crystal  symmetry  lab value  functional  remark  ratio of bulk modulus to shear modulus  speed of longitudinal sound waves [km/s]  transverse sound velocity [km/s]  average sound velocity [km/s]  Debye temperature T_D [K]  amorphous limit of the lattice thermal conductivity [W m-1 K-1]
Nb5Ta6  C2/m  -  r2SCAN meta-GGA  metallic, and in good metals electrons carry most of the heat  3.77  4.45  1.97  2.22  252  0.68
O6Ti2Zr  Cm  -  r2SCAN meta-GGA  -  2.68  7.66  3.82  4.29  565  1.7
TiVSi2As2  P4mm  -  r2SCAN meta-GGA  metallic, and in good metals electrons carry most of the heat  1.31  7.23  4.45  4.91  593  1.5
CdLi2Sb  Fm-3m  -  r2SCAN meta-GGA  metallic, and in good metals electrons carry most of the heat  4.02  3.12  1.35  1.52  169  0.45
Ru2Rh3  C2/m  Rh0.6Ru0.4 (alloy, Fm-3m): Debye temperature = 527.9 K (calorimetric, adiabatic calorimetry at 1.4-4.2 K)  r2SCAN meta-GGA  metallic, and in good metals electrons carry most of the heat  1.61  6.68  3.89  4.32  538  1.4
C12H10MnN4O10  C2/c  -  r2SCAN+rVV10  -  1.90  4.75  2.64  2.94  417  1.3
MgO6RuTa  P4_2nm  -  r2SCAN meta-GGA  -  2.08  6.92  3.75  4.18  559  1.6
Ti8Pd3Ag  P4/mmm  -  r2SCAN meta-GGA  metallic, and in good metals electrons carry most of the heat  2.50  5.62  2.87  3.22  378  0.99